formula  space group  system  functional  result  expt.
Pd2FeCo  Imm2  on the lattice of Mn2FeCo  HSE03  computed band gap 0.00 eV  -
Sc3C2  P-3m1, trigonal  -  OFR2  density of states within about 0.2 eV of the Fermi energy 0.458 states/eV per atom  -
Al4NAs3  Pmm2, orthorhombic  -  HSE06  density of states within about 0.2 eV of the Fermi energy 0.009 states/eV per atom  -
Li7Cu  Fmmm, orthorhombic  lattice parameters set to Au7Cu values  HSE06  density of states within about 0.2 eV of the Fermi energy 0.389 states/eV per atom  -
Y4In3GaO12  P-1, triclinic  -  PBEsol  harmonic mean of the directional hole effective masses 1.373 m₀  -
Hf3Ta2N5  C2/m  +3.6% biaxial strain in the (001) plane  r²SCAN  density of states within about 0.2 eV of the Fermi energy 0.299 states/eV per atom; total energy per atom referenced to zero strain 46.77 meV/atom; mean in-plane stress σ∥ (positive = tensile) 17.42 GPa  -
CuCr2S4  I41/amd, tetragonal  (001) in-plane biaxial strain of +1%  PBEsol  magnetization M 0.72 μB/atom  unstrained CuCr2S4 (thiospinel, Fd-3m): saturation moment per atom 0.7143 μB
InBSb2  R3m, rhombohedral  -  SCAN  density of states within about 0.2 eV of the Fermi energy 0.213 states/eV per atom; average band velocity magnitude at EF 4.738 10⁵ m/s  -